First-principles data

According to PBE+D3(BJ), BeBr2 (Ibam) (+3% uniaxial strain along [001]) has a volume of 26.8 Å³ per atom. In experiments on unstrained BeBr2 (Ibam), the volume is 26.77 Å³/atom (diffraction).